Simulation summary

Q: What does GW (G₀W₀@r2SCAN) give for a neutral S vacancy in Ga₂S₂Se (I4₁md) (supercell of 40 atoms)?
A: The calculated largest energy gap near the Fermi level is 3.342 eV and the calculated electronic gap between occupied and empty levels is 3.342 eV.

Q: What does HSE06 give for In3Al3P4Sb2 (P1)?
A: The calculated largest energy gap near the Fermi level is 0.682 eV and the calculated electronic gap between occupied and empty levels is 0.682 eV.

Q: What does LDA give for neutral antisite Hf on the Zr sublattice (site 2 of 2) in TiZr₂Hf₂S₁₀ (Cm) (supercell of 30 atoms)?
A: The calculated largest energy gap near the Fermi level is 0.411 eV and the calculated electronic gap between occupied and empty levels is 0.411 eV.

Q: What does HSE06 give for O-site S (site 3 of 3) in Ta₄CaO₁₁ (P6₃22) (1 in every 22 substituted)?
A: The calculated largest energy gap near the Fermi level is 3.663 eV and the calculated electronic gap between occupied and empty levels is 3.663 eV.
In experiments on undoped Ta4CaO11 (P6322), the band gap is 4.4 eV (powder).

Q: What does SCAN+rVV10 give for 2H-MoSe2 (P63/mmc)?
A: The calculated largest energy gap near the Fermi level is 1.034 eV and the calculated electronic gap between occupied and empty levels is 1.034 eV.
In the lab, it shows a band gap of 1.1 eV (n-type).

Task: estimate the HSE06 result for In-site Co in alpha-InCuSe₂ (1 in every 10 substituted) (remark: doubtful: the moment doesn't fit the electron count, so bands are partly filled on this k-mesh).
Answer: calculated largest energy gap near the Fermi level 0.772 eV, calculated electronic gap between occupied and empty levels 0.000 eV, net spin magnetisation per cell 2.25 Bohr magnetons and largest atomic spin magnetic moment 2.497 Bohr magnetons
Experiment gives undoped InCuSe2 (chalcopyrite, I-42d) a band gap of 1.02 eV.

Q: What does HSE06 give for a neutral S vacancy (next to 1 Cd, 2 Mg and 1 Zn) in MgCdZnS3 (Cm) (36-atom cell)?
A: The calculated largest energy gap near the Fermi level is 2.809 eV and the calculated electronic gap between occupied and empty levels is 2.809 eV.

Task: estimate the HSE06 result for orthorhombic perovskite NbKO₃.
Answer: calculated largest energy gap near the Fermi level 3.421 eV and calculated electronic gap between occupied and empty levels 3.421 eV

Q: What does HSE06 give for C-site Si in β-CdC₂O₄ (1 in every 8 substituted)?
A: The calculated largest energy gap near the Fermi level is 4.377 eV and the calculated electronic gap between occupied and empty levels is 4.377 eV.

Task: estimate the r2SCAN result for Sn₈GeSi₇ (P4̄).
Answer: calculated largest energy gap near the Fermi level 0.283 eV and calculated electronic gap between occupied and empty levels 0.283 eV

Task: estimate the optB88-vdW result for AgYSeTe (Cmm2).
Answer: calculated largest energy gap near the Fermi level 0.613 eV and calculated electronic gap between occupied and empty levels 0.613 eV

Q: What does PBE0-1/3 give for O-site Ge in cubic CeO₂ (6.25% Ge doping) (remark: doubtful)?
A: The calculated largest energy gap near the Fermi level is 2.431 eV.
Experimentally, undoped CeO2 (Fm-3m) has a band gap of 3.19 eV.

Q: What does HSE06 give for Br substituting for F (5-fold site) in K2ZrF6 (C2/c) (1 in 24)?
A: The calculated largest energy gap near the Fermi level is 6.041 eV and the calculated electronic gap between occupied and empty levels is 6.041 eV.

Q: What does HSE06 give for CuLa₃SiS₇ (P6₃)?
A: The calculated largest energy gap near the Fermi level is 2.682 eV and the calculated electronic gap between occupied and empty levels is 2.682 eV.

Task: estimate the HISS result for Si substituting for O (next to 2 Sc and 1 Ta) in wolframite-type ScTaO4 (P2/c) (1 in 16).
Answer: calculated largest energy gap near the Fermi level 2.418 eV and calculated electronic gap between occupied and empty levels 1.411 eV

Q: What does DD-RSH-CAM give for La2PbCl2 (P-3m1)?
A: The calculated largest energy gap near the Fermi level is 0.651 eV and the calculated electronic gap between occupied and empty levels is 0.651 eV.

Q: What does LDA give for In-site Ge in InSc₂YN₄ (Cmmm) (1 in every 6 substituted)?
A: The calculated largest energy gap near the Fermi level is 0.663 eV and the calculated electronic gap between occupied and empty levels is 0.000 eV.

Task: estimate the HSE06 result for a neutral Si vacancy (site 7 of 11) in Ge5Si11 (P3m1) (64-atom cell) (remark: doubtful: the cell, or its vacuum, may be too small for this result).
Answer: calculated largest energy gap near the Fermi level 0.728 eV and calculated electronic gap between occupied and empty levels 0.728 eV

Task: estimate the PBEsol result for O-site Br in 2H-NiBaO₃ (P6₃/mmc) (5.56% Br doping) (remark: doubtful).
Answer: calculated largest energy gap near the Fermi level 0.345 eV

Q: What does r2SCAN give for Se-site As in AlAgGeSe₄ (I4̄) (1 in every 20 substituted) (remark: doubtful)?
A: The calculated largest energy gap near the Fermi level is 0.878 eV.
In experiments on undoped AlAgGeSe4 (phase not stated), the band gap is 2.02 eV.

Task: estimate the DD-r2SCANH result for Fe-site Ga in FeBa₃O₄ (R3̄c) (1 in every 4 substituted).
Answer: calculated largest energy gap near the Fermi level 2.181 eV, calculated electronic gap between occupied and empty levels 0.779 eV and largest atomic spin magnetic moment 3.381 Bohr magnetons

Task: estimate the PBEsol result for Ca-site Bi (12-fold site) in Ca₂AsH (Cmcm) (1 in every 16 substituted).
Answer: calculated largest energy gap near the Fermi level 0.826 eV and calculated electronic gap between occupied and empty levels 0.000 eV

Task: estimate the HSE06 result for N-site C (next to 2 In, 2 Sc and 2 Y) in In₃Sc₃Y₂N₈ (P4̄m2) (1 in every 16 substituted) (remark: doubtful).
Answer: calculated largest energy gap near the Fermi level 0.668 eV

Q: What does HSEsol give for Ga-site Re in Ga₂S₂Te (I4₁md) (1 in every 16 substituted)?
A: The calculated largest energy gap near the Fermi level is 1.414 eV and the calculated electronic gap between occupied and empty levels is 1.414 eV.